3R-tungsten disulphide (#160), +3% shear strain between [1-100] and [11-20]
functional: HSE06+D3
calculated minimum direct band gap: 2.420 eV
hole eff. mass (directional harmonic avg.): 0.651 m0
E(ε) − E(0): 4.990 meV per atom
shearing stress (τ): 3.100 GPa
measured: WS2 (single layer, P63/mmc): hole mass 0.4 m_e (monolayer, film, 110 K, ARPES); unstrained WS2 (3R, R3m): smallest direct gap 2.06 eV (77 K, A exciton transition energy, exciton binding not added)